According to GFN1-xTB (tight binding), In₂AlP₂As [I-4m2, tetragonal] (+1.6% isotropic strain within the (001) plane) (remark: without LO-TO splitting) has a highest-frequency Γ mode without LO–TO splitting of 353 cm-1.

At the PET-OMAD-S (machine-learned potential) level, PdTe₅ [P2/m, monoclinic] ([100], [010] shear strain component = +5.4%) (remark: without LO-TO splitting) shows a highest-frequency Γ mode without LO–TO splitting of 164 cm-1.

At the r2SCAN level, TiIrGe [P-6m2, hexagonal] (under uniaxial strain of +1.5% in the [0001] direction) (remark: without LO-TO splitting) shows a highest-frequency Γ mode without LO–TO splitting of 261 cm-1.

According to rVV10, TaNb2S2Se4 [P3m1] (remark: without LO-TO splitting) has a highest-frequency Γ mode without LO–TO splitting of 354 cm-1.

According to r2SCAN, Ga₂NP [P3m1, trigonal] (remark: without LO-TO splitting) has a highest-frequency Γ mode without LO–TO splitting of 644 cm-1.

According to HSE06, Ti2Ni3Al [P4/mmm] (on the lattice of Ti2Ru3Al) (remark: without LO-TO splitting) has a highest-frequency Γ mode without LO–TO splitting of 268 cm-1.

According to HSE06, Au₃Cu₅ [Cmmm, orthorhombic] (+2.4% isotropic strain within the (001) plane) (remark: without LO-TO splitting) has a highest-frequency Γ mode without LO–TO splitting of 194 cm-1.

At the r2SCAN level, rhombohedral perovskite BiAlO₃ (+1.6% isotropic strain within the (11-20) plane) (remark: without LO-TO splitting) shows a highest-frequency Γ mode without LO–TO splitting of 731 cm-1.

According to SevenNet-l3i5 (machine-learned potential), ordered HfTa₀.₅Nb₁.₅N₃ [R32, rhombohedral] (remark: without LO-TO splitting) has a highest-frequency Γ mode without LO–TO splitting of 651 cm-1.

According to HSE06, YPd₂Al [P6₃/mmc, hexagonal] ([11-20], [1-100] shear strain component = +1.12%) (remark: without LO-TO splitting) has a highest-frequency Γ mode without LO–TO splitting of 285 cm-1.

At the MACE-MPA-0 (machine-learned potential) level, RbTaO₃ [R-3, rhombohedral] (with the lattice vectors of KTaO₃) (remark: without LO-TO splitting) shows a highest-frequency Γ mode without LO–TO splitting of 778 cm-1.

According to PBEsol, In2Ga4P3Sb3 [P3m1] (on the lattice of In2Ga4As3Sb3) (remark: without LO-TO splitting) has a highest-frequency Γ mode without LO–TO splitting of 326 cm-1.

According to PET-OMAD-S (machine-learned potential), Mg₄SnTe₅ [Immm, orthorhombic] (remark: without LO-TO splitting) has a highest-frequency Γ mode without LO–TO splitting of 222 cm-1.

According to PET-OMat-S+D3(BJ) (machine-learned potential), P [R-3m, rhombohedral] (P = 6 GPa) (remark: without LO-TO splitting) has a highest-frequency Γ mode without LO–TO splitting of 558 cm-1. When P (orthorhombic A17 black phosphorus, Cmce) at ambient pressure is measured, the highest zone-centre phonon is 467 cm⁻¹ (Raman).

At the HSE06 level, Al₂In₂N₂PAs [Pmm2, orthorhombic] (-1% isotropic strain within the (100) plane) (remark: without LO-TO splitting) shows a highest-frequency Γ mode without LO–TO splitting of 593 cm-1.

At the r2SCAN level, Ca₂LaBiO₆ [R-3, rhombohedral] (remark: without LO-TO splitting) shows a highest-frequency Γ mode without LO–TO splitting of 622 cm-1.